DFT results

Li2AuGe [F-43m]; PBEsol (remark: without LO-TO splitting); top optical phonon 384 cm-1
rhombohedral yttrium oxyfluoride; PBEsol (remark: without LO-TO splitting); top optical phonon 482 cm-1
tungsten molybdenum carbide (WMoC) [I-4m2, #119]; SevenNet-l3i5 (machine-learned potential) (remark: without LO-TO splitting); top optical phonon 665 cm-1
cadmium magnesium sulfide (CdMg2S3) [I-4m2, #119]; PBEsol (remark: without LO-TO splitting); top optical phonon 369 cm-1
tantalum vanadium nitride (TaVN2) [P-6m2, #187]; PBEsol (remark: without LO-TO splitting); top optical phonon 684 cm-1
C54 titanium disilicide, at 4 GPa; PET-OMAD-S (machine-learned potential) (remark: without LO-TO splitting); top optical phonon 445 cm-1
nickel trialuminide [P-6m2, #187]; PET-OMAD-S (machine-learned potential) (remark: without LO-TO splitting); top optical phonon 354 cm-1
NaTl-type LiZn [Fd-3m, #227]; PBEsol (remark: without LO-TO splitting); top optical phonon 412 cm-1
intermetallic Ag2CuTi [P3m1, #156]; PET-OMat-S (machine-learned potential) (remark: without LO-TO splitting); top optical phonon 236 cm-1
scandium aluminum nitride (ScAlN2) [P-4m2, #115], +0.75% biaxial strain in the (100) plane; PBEsol (remark: without LO-TO splitting); top optical phonon 648 cm-1
KF [Fm-3m]; PBE (remark: without LO-TO splitting); top optical phonon 165 cm-1; vs experiment: highest zone-centre phonon = 185.8 cm⁻¹
cesium lithium bismuth chloride (Cs2LiBiCl6) [Fm-3m, #225]; PBEsol (remark: without LO-TO splitting); top optical phonon 273 cm-1
B2 CuZn; PBEsol (remark: without LO-TO splitting); top optical phonon 212 cm-1
Al2BSb3 [I-4m2, #119]; PBEsol (remark: without LO-TO splitting); top optical phonon 502 cm-1
rock-salt zirconium mononitride [Fm-3m, #225], -3% biaxial strain in the (001) plane; r2SCAN (remark: without LO-TO splitting); top optical phonon 573 cm-1
Heusler AlHfPd2 [Fm-3m, #225], at 8 GPa; PBEsol (remark: without LO-TO splitting); top optical phonon 264 cm-1